Simulation summary

Q: What does RS-DDH give for LiRbGeF6 [P312, No. 149] (on the lattice of CsLiGeF6)?
A: The theoretical Eg is 12.08 eV.

Experiment gives unstrained Ta2Se (P4/nmm) a band gap of 0 eV (a metal, no gap).
Task: estimate the HISS result for Ta2Se [P4/nmm, No. 129] (+3% biaxial strain in the (001) plane, other dimensions held).
Answer: theoretical Eg 0.00 eV

Q: What does DD-RSH-CAM give for SnCd2Cs2Te4 [C2/m, No. 12]?
A: The theoretical Eg is 1.78 eV.

Task: estimate the r²SCAN+D3(BJ) result for MgCdZn2S4 [I-42m] (+0.75% uniaxial strain along [110]).
Answer: theoretical Eg 2.59 eV

Q: What does DSH give for La2SH4 [R-3m, No. 166] (on the lattice of Ac2SH4)?
A: The theoretical Eg is 3.28 eV.

Task: estimate the r²SCAN-L result for TiTaC2 [P4/mmm, No. 123].
Answer: theoretical Eg 0.00 eV

Q: What does revM11 give for ordered K0.5Na0.5TlI2 [P2/m, No. 10] (+3% uniaxial strain along [100], other dimensions held)?
A: The theoretical Eg is 7.69 eV.

Q: What does GW (G0W0@r²SCAN) give for SrCa3Cl8 [Pm-3m]?
A: The theoretical Eg is 7.88 eV.

Q: What does optPBE-vdW give for ordered Hf0.5Ti0.5Sn2 [I422, No. 97]?
A: The theoretical Eg is 0.00 eV.

Task: estimate the HISS result for L12 GaFe3.
Answer: theoretical Eg 0.00 eV

As measured, SiC (P63mc) has a band gap of 3.33 eV (2H, indirect, exciton gap).
Q: What does HSE give for 2H-SiC [P63mc]?
A: The theoretical Eg is 3.18 eV.

Q: What does HSE give for In5AlAs6 [R3]?
A: The theoretical Eg is 0.77 eV.

In the lab, unstrained LiI (NaCl structure, Fm-3m) shows a band gap of 6.1 eV.
Q: What does rVV10 give for lithium iodide [P-3m1, No. 164] (+0.5% uniaxial strain along [1-100])?
A: The theoretical Eg is 3.74 eV.

As measured, Ga (Cmce) has a band gap of 0 eV (a metal, no gap).
Task: estimate the GGA-PBEsol result for gallium-III [I4/mmm, No. 139].
Answer: theoretical Eg 0.00 eV

Task: estimate the OFR2 result for V3Ta2TiN6 [P3m1, No. 156].
Answer: theoretical Eg 0.00 eV

Q: What does PBEsol+DMFT give for Ti4CuGaN2 [P-6m2]?
A: The theoretical Eg is 0.00 eV.